First-principles data

| formula | symmetry | system | lab value | functional | remark | result |
|---|---|---|---|---|---|---|
| Sc2AgSi2 | P4/mbm | neutral Xe interstitial, 30-atom cell, from the pure elements | - | DFT (PBEsol) | - | defect formation energy 6.03 eV |
| gallium telluride (Ga₂Te₅) | No. 36 | 2D sheet, number of layers: 2 | Ga2Te5 (I4/m): smallest direct gap = 1.36 eV (film, optical absorption corrected for scattering) | HISS | - | calculated band gap E_g 1.49 eV |
| GeSi5 | P2/c | - | - | DFT (PBEsol) | - | ΔE_f 0.01 eV/atom |
| Ni6In2N | Fm-3m | - | - | DFT-LDA | - | DOS within ~0.2 eV of E_F 0.692 states/eV per atom |
| intermetallic SrIrCuZn | No. 160 | (112̄0) slab, 8.6 Å slab | - | PET-MAD-S 1.6 (machine-learned potential) | - | surface energy σ 1.21 J/m² |
| Sc2VAsO8 | I-4m2 | - | - | PBEsol+U | - | V/N 11.7 A^3/atom |
| zirconium iridium arsenide (ZrIrAs) | No. 157 | - | - | r2SCAN+rVV10 | doubtful: the average over energy may be far from the value at the Fermi level itself, and can even change the other way | DOS within ~0.4 eV of E_F 0.559 states/eV per atom |
| intermetallic LaPd₂Ga | No. 166 | (101̄0) slab, 7.6 Å slab | - | HISS | doubtful: it includes the strain energy of another functional's geometry | surface energy σ 1.27 J/m² |
| manganese iron cobalt germanide (Mn₆Fe₂Co₃Ge) | No. 38 | - | - | DFT (PBEsol) | - | DOS within ~0.4 eV of E_F 0.936 states/eV per atom; near-E_F spin polarization 53.49 %; maximum spin magnetic moment on a single atom 2.578 μB; ΔH_mix relative to Mn₆Co₅Ge (Cmmm) and Mn₆Fe₅Ge (Cmmm) 14.47 meV atom⁻¹ |
| BaPdSi3 | I4mm | Sn substituting for Si (5-fold site), 1 in 15 | - | HSE12s | - | DOS within ~0.4 eV of E_F 0.296 states/eV per atom |
| magnesium vanadium oxide (MgV₂O₄) | No. 141 | Bi-on-Mg substitution, 1 in every 4 substituted | - | rVV10 | not the ground state | DOS within ~0.4 eV of E_F 0.540 states/eV per atom; near-E_F spin polarization 80.20 %; M_tot per cell 16.88 μB; maximum spin magnetic moment on a single atom 1.968 μB |
| strontium tin iodide (Sr₂SnI₆) | No. 166 | In-on-Sn substitution, 1 in every 4 substituted | - | rVV10 | doubtful: the moment doesn't fit the electron count, so bands are partly filled on this k-mesh | M_tot per cell 0.556 μB; maximum spin magnetic moment on a single atom 0.167 μB |
| rubidium magnesium antimonide (RbMg₄Sb₃) | No. 166 | In-on-Mg substitution (4-fold site), 1 in every 16 substituted | - | DFT (PBEsol) | - | calculated E_LUMO − E_HOMO 0.000 eV |
| Ge₂SbPTe₆ | No. 6 | - | - | MACE-MPA-0 (machine-learned potential) | doubtful: it includes the strain energy of another functional's geometry | ΔE_f -0.02 eV/atom |
| intermetallic ZrAgAl | No. 194 | - | - | hybrid DFT (HSE06) | - | DOS within ~0.4 eV of E_F 0.619 states/eV per atom |
| magnesium cobalt boride (MgCoB) | No. 129 | neutral Co monovacancy, cell size N_atoms = 24 | - | r2SCAN-L | - | DOS within ~0.4 eV of E_F 0.321 states/eV per atom |
| YZrTiNi9 | R3m | - | - | N12 | - | ΔE_f -0.39 eV/atom |
| orthorhombic V₂O₅ | No. 59 | Sc-on-vanadium substitution, 1 in every 8 substituted | - | r2SCAN+D3(BJ)-ATM | - | M_tot per cell 2 μB; maximum spin magnetic moment on a single atom 1.492 μB |
| calcium tin telluride (Ca₂SnTe₃) | No. 164 | (112̄0) slab, 11.1 Å slab | - | DFT-LDA | - | E_vac − E_VBM 4.34 eV |
| manganese platinum fluoride (MnPtF₆) | No. 148 | (101̄0) slab, 6.0 Å slab | - | hybrid DFT (HSE06) | not the ground state | E_vac − E_VBM 8.41 eV |
| intermetallic PtNi₂Cu₃ | No. 156 | (112̄0) slab, 3.9 Å slab | - | hybrid DFT (HSE06) | doubtful: it includes the strain energy of another functional's geometry | surface energy σ 1.60 J/m² |
| rubidium potassium iodide (Rb₄KI₅) | No. 139 | (110) slab, 14.5 Å slab | - | N12 | - | electron affinity 1.54 eV |
| CuGaOS | No. 14 | (110) slab, 8.9 Å slab | - | r2SCAN+rVV10 | - | calculated E_g^dir 1.619 eV |
| manganese platinum palladium arsenide (MnPt₄PdAs) | No. 123 | Re-on-Mn substitution, 1 in every 4 substituted | - | DFT (PBEsol) | - | DOS within ~0.4 eV of E_F 0.510 states/eV per atom; near-E_F spin polarization 3.58 %; M_tot per cell 14.52 μB; maximum spin magnetic moment on a single atom 4.080 μB |